| crystal | symmetry | case | method | remark | result | observed |
|---|---|---|---|---|---|---|
| antifluorite K₂Se | - | - | DFT (r2SCAN) | doubtful: it includes the strain energy of another functional's geometry | formation energy -1.27 eV atom⁻¹ | formation enthalpy -375 kJ/mol, or -1.3 eV/atom (cubic) |
| La₂AlPt₃ | R3̄m | - | DFT-PBEsol | - | volumetric mass density 12.65 g cm⁻³; mean nearest-neighbour distance 2.801 angstrom; lattice parameter a 5.655 angstrom; unit-cell edge length c 12.66 angstrom; mean bond length at the Al site for 6-fold coordination 2.667 angstrom; mean bond length at the Pt site for 6-fold coordination 2.774 angstrom | - |
| Ga₂SeS | P6₃mc | neutral V(Se), (0001)-oriented, in-plane biaxial strain of -1.5%, supercell size 32 atoms | PBE+D3(BJ) | - | average displacement of first-nearest-neighbor atoms away from the defect site -0.232 angstrom; maximum host-atom displacement 0.244 angstrom | - |
| MgCd₃Te₄(112̄0) slab | R3m | 9.2 Å thick film | DFT (r2SCAN) | doubtful: it includes the strain energy of another functional's geometry | surface formation energy 0.29 J m-2 | - |
| epsilon-InSe | P-6m2 | sheet, 2 layers | HSE06@PBE | - | calculated band gap Eg 1.61 eV | InSe (P-6m2): optical gap 1.9 eV (film, 2 layers, 300 K, photoluminescence) |
| beta-tin Si | I4₁/amd | Mn(Si), substitution level 1/32 | DFT-PBEsol | - | lattice parameter a 4.769 angstrom; unit-cell edge length c 2.629 angstrom; mean distance between the dopant and its 6 nearest neighbours 2.454 angstrom; atomic volume change ΔΩ/Ω0 -0.602 % | - |
| InGaZnO₄(112̄0) slab | R3m | 6.6 Å thick film | DFT (LDA) | - | calculated band gap Eg 1.68 eV | bulk InGaZnO4 (R-3m): band gap 3.27 eV (powder, optical gap) |
| CoAu3 | Pm-3m | - | DFT-PBEsol | - | lattice parameter a 3.991 angstrom | - |
| η2-AlCu(100) slab | C2/m | 15.9 Å thick film | DFT-PBE | - | density of states N(E) averaged over approximately EF ± 0.2 eV 0.274 states/eV per atom | - |
| wurtzite ZnTe | P6₃mc | Mg(Zn), doped at 1 in 18, biaxially strained by +0.8% in the (0001) plane | DFT-PBE | doubtful | energy of substitution -0.76 eV | - |
| SnHfO₃ | R3̄ | 2D sheet, 1-layer-thick film | rev-vdW-DF2 | - | formation energy -2.73 eV atom⁻¹ | - |
| SrZnPF | P4/nmm | - | mBJ | - | calculated max. energy gap near EF 1.980 eV; calculated electronic gap between occupied and empty levels 1.980 eV | - |
| L10 CuNi | - | - | MEAM (force field) | - | volume 11.4 Å^3/atom | - |
| MgO | Fm3̄m | In(Mg), substitution level 1/16 | SevenNet-0 (machine-learned potential) | - | energy of substitution 4.94 eV | - |
| Hf₃Sb | P6₃/mmc | - | DFT-PBE | - | lattice parameter a 6.227 angstrom; unit-cell edge length c 5.153 angstrom; volumetric mass density 12.61 g cm⁻³; mean nearest-neighbour distance 3.090 angstrom; shortest interatomic distance d_min 3.082 angstrom | Hf3Sb (Fe3P type, I-4): density 12.37 g/cm³ (X-ray density, X-ray powder diffraction) |
| MgSnO3 | C2/m | (001) surface, 6.0 Å film | rigid-ion Morse (force field) | - | surface formation energy 1.06 J m-2 | - |